DFT results

| compound | space group | system | experiment | method | remark | result |
|---|---|---|---|---|---|---|
| Ge3SiO8 | C2 | neutral Ge vacancy (site 2 of 2), 24-atom cell | - | r2SCAN meta-GGA | doubtful | largest spin moment on one atom 0.837 μB |
| (11-20)-oriented InBP₂ surface | R3m, #160 | 5.4-Å-thick slab | - | r2SCAN meta-GGA | - | mean distance to the nearest neighbour 2.075 Å; distance between the film's outermost nuclei 4.343 Å; shortest distance between two atoms 1.903 Å |
| (110)-oriented Fe₃Ni₂ surface | C2/m, #12 | 11.2-Å-thick slab | - | DFT (PBEsol) | - | mean distance to the nearest neighbour 2.387 Å; distance between the film's outermost nuclei 9.593 Å; shortest distance between two atoms 2.358 Å |
| HfZrO4 | C2/m | Sb substituting for Zr, 25% Sb | - | DFT (PBEsol) | - | net spin moment of the cell 1 μB; largest spin moment on one atom 0.478 μB |
| Cd₂HgSeTe₂ | P3m1, #156 | - | - | PET-OMAD-S (machine-learned potential) | - | formation energy -0.33 eV per atom |
| Sr₂BrCl₂I | P-6m2, #187 | - | - | PET-OMAD-S (machine-learned potential) | doubtful: the cell and its end members may not have kept one structure | energy of mixing from Sr2Br3I and Sr2Cl3I in the P-6m2 structure 3.735 meV/atom |
| BeCd₂Te₃ | P3m1, #156 | I_Te (next to 3 Be and 1 Cd), 1 in every 12 substituted | - | HSEsol | - | calculated widest gap near the Fermi level 0.465 eV; calculated gap between filled and empty levels 0.000 eV |
| PdCoOSe | R3m, #160 | - | - | DFT (PBE) | - | volume 14.5 Å³ per atom |
| Na₄MoWO₈ | F-43m, #216 | - | - | PET-OMat-S (machine-learned potential) | - | shear modulus (Hill average) 28.51 GPa; Young's modulus (Hill average) 72.25 GPa; highest zone-centre vibration of the computed cell 880.6 cm⁻¹; energy of mixing from Na2WO4 and Na2MoO4 in the Fd-3m structure 0.050 meV/atom; Poisson's ratio (Hill average) 0.267; longitudinal speed of sound in a polycrystal 4.619 km/s |
| Al2O3 | R-3 | - | Al2O3 (alpha (corundum), R-3c): optical gap 8.7 eV (optical absorption) | GLLB-SC | - | calculated smallest direct gap 9.531 eV |
| Ba₂LaNbO₆ | C2/m, #12 | F_O (4-fold site), with 16.7% fluorine | - | DFT (PBE) | - | net spin moment of the cell 1 μB |
| (100)-oriented SiGe surface | Ama2, #40 | d_slab = 9.8 Å, hydrogen termination | Si0.5Ge0.5 (alloy, amorphous): optical gap 1.45 eV (film, hydrogenated a-Si,Ge:H, about 50 at.% Ge, glow discharge, Tauc plot) | WC | - | calculated band gap 0.99 eV |